Simulation summary

rhombohedral ScGaO₃ [R-3c] was studied in r2SCAN meta-GGA, where its CBM effective mass equals 1.46 mₑ.
triclinic GaAsSSe₃ [P1] was studied in GGA-PBEsol, where its isotropic shear modulus μ (Hill approximation) equals 12.17 GPa, its polycrystalline Young's modulus (Hill) equals 30.46 GPa, its νH equals 0.252, its vL (polycrystal) equals 2.841 km s⁻¹ and its polycrystalline transverse sound velocity equals 1.637 km s⁻¹.
Within GGA-PBEsol, tetragonal Sr₅Mg [P4/mmm] is found to have an E_form of -0.01 eV/atom.
Within HSE06 hybrid DFT, cubic AgTl₂AlF₆ [Fm-3m] is found to have a calculated min. direct gap of 4.987 eV.
Within HSE06 hybrid DFT, MgHgSe2 [P-4m2] is found to have an a-axis lattice constant of 4.312 Å, a lattice parameter c of 5.992 Å, a theoretical density of 5.706 g/cm^3, a mean NN distance of 2.604 Å and a Se–neighbour distance averaged over the 4 closest atoms of 2.626 Å.
rhombohedral YNiAuZn [R3m] was studied in DFT-LDA, where its density of electronic states g(E) within roughly 0.2 eV on either side of the Fermi level equals 0.537 states/eV per atom and its ⟨vF⟩ equals 5.365 10⁵ m/s.
Within HSE06 hybrid DFT, tetragonal Ga₄SnSb₂Te [I-42m] (at 4 GPa) is found to have a calculated bandgap of 1.08 eV.
rhombohedral SrC₆ [R-3m] was studied in HSE06 hybrid DFT, where its E_form equals -0.10 eV/atom.
monoclinic LaSeO₃F [P2₁/m] was studied in r2SCAN meta-GGA (remark: without LO-TO splitting), where its highest phonon wavenumber at q = 0 (without LO–TO splitting) equals 845 cm⁻¹.
monoclinic Na₂AuCoO₄ [Cm] was studied in AM05+U, where its calculated bandgap equals 2.02 eV.
Within HSE06 hybrid DFT, CaAuAs [P-6m2] (+3% uniaxial strain along [1-100]) (remark: without LO-TO splitting) is found to have a highest phonon wavenumber at q = 0 (without LO–TO splitting) of 179 cm⁻¹.
Within r2SCAN meta-GGA, tetragonal Ti₅In [P4/mmm] is found to have a mean atomic volume of 17.9 Å3/atom.
Within r²SCAN+D3(BJ)-ATM, tetragonal CaSnN₂ [I-42d] is found to have a CBM effective mass of 0.27 mₑ.
rhombohedral ordered AlAs₀.₂Sb₀.₈ [R3m] (at 2 GPa) was studied in r2SCAN meta-GGA (remark: without LO-TO splitting), where its highest phonon wavenumber at q = 0 (without LO–TO splitting) equals 373 cm⁻¹.
Within HSE06 hybrid DFT, ceria (CeO2) [Fm-3m] is found to have an a-axis lattice constant of 5.394 Å, a theoretical density of 7.282 g/cm^3, a mean NN distance of 2.336 Å and a Ce–neighbour distance averaged over the 8 closest atoms of 2.336 Å. In experiments on it, a = 5.409 Å (polycrystal, Powder X-ray diffraction) and the density is 7.22 g/cm³.
Ni9FeSn2 [Immm] was studied in rVV10, where its density of electronic states g(E) within roughly 0.4 eV on either side of the Fermi level equals 1.105 states/eV per atom, its electron spin polarization in an energy window around EF equals -20.63 % and its largest atomic spin magnetic moment equals 2.737 μ_B.
Within r2SCAN meta-GGA, monoclinic KBr₂ [C2/m] (+3% biaxial strain in the (100) plane) is found to have a mean atomic volume of 40.6 Å3/atom.
trigonal KInS₂ [P3m1] was studied in GGA-PBEsol, where its mean atomic volume equals 25.8 Å3/atom. Measurements on KInS2 (C2/c) find a volume of 27.91 Å³/atom (diffraction).
Within SevenNet-0+D3(BJ) (machine-learned potential), MgLu2GeO6 [R3] is found to have an elastic stiffness c44 of 75.52 GPa, a νH of 0.267, a vL (polycrystal) of 5.342 km s⁻¹, a polycrystalline transverse sound velocity of 3.010 km s⁻¹ and an elastic-constant Debye temperature TD of 445.9 K.
Sr2AuGe [Amm2] was studied in HSE06 hybrid DFT (remark: doubtful: it includes the strain energy of another functional's geometry), where its E_form equals -0.60 eV/atom.
double perovskite Sr₂AlTaO₆ [Fm-3m] was studied in r2SCAN meta-GGA (remark: without LO-TO splitting), where its highest phonon wavenumber at q = 0 (without LO–TO splitting) equals 868 cm⁻¹.
RhPt2Sn [P4/mmm] (+2.4% uniaxial strain along [110], other dimensions held) was studied in GGA-PBEsol, where its density of electronic states g(E) within roughly 0.2 eV on either side of the Fermi level equals 0.651 states/eV per atom, its ⟨vF⟩ equals 2.911 10⁵ m/s, its energy relative to the unstrained structure equals 10.02 meV atom⁻¹ and its σ_uniaxial (tensile > 0) equals 7.990 GPa.
Within GW (G₀W₀@HSE06), perovskite LaYO₃ is found to have a calculated min. direct gap of 6.993 eV.
Within GGA-PBEsol, Zn5SSe2Te2 [R3m] is found to have an E_form of -0.32 eV/atom.
hexagonal TiNb₂N₃ [P6₃/mmc] was studied in SCAN, where its mean atomic volume equals 10.4 Å3/atom.
Within DFT-LDA, cubic Ti₆In₂O [Fm-3m] is found to have a vL (polycrystal) of 5.927 km s⁻¹, a polycrystalline transverse sound velocity of 2.993 km s⁻¹ and an elastic-constant Debye temperature TD of 403.6 K.
Within HSE06 hybrid DFT, A15 V₃Sn [Pm-3n] (-0.5% biaxial strain in the (001) plane) (remark: without LO-TO splitting) is found to have a highest phonon wavenumber at q = 0 (without LO–TO splitting) of 273 cm⁻¹.
tetragonal Sc₂PtPd [P4/mmm] was studied in PET-OMat-S (machine-learned potential), where its mean atomic volume equals 18.2 Å3/atom.
Within CHGNet 0.3.0+D3(BJ) (machine-learned potential), ZnTe [P63mc] is found to have a mean atomic volume of 28.3 Å3/atom. Measurements on ZnTe (F-43m) find a volume of 28.08 Å³/atom (diffraction).
PdNiSi4 [R-3m] was studied in DFT-LDA, where its E_form equals -0.35 eV/atom.
Within r²SCAN+rVV10, monoclinic Mo₂OF₈ [C2/m] (remark: doubtful: the cells may be in different spin or electronic states, so their differences needn't come from the stated change) is found to have a largest normal-mode wavenumber at the simulation cell's Brillouin-zone center of 746.0 cm⁻¹.
Within HSE06 hybrid DFT, Ti4LiAg [P4/mmm] is found to have a calculated bandgap of 0.00 eV.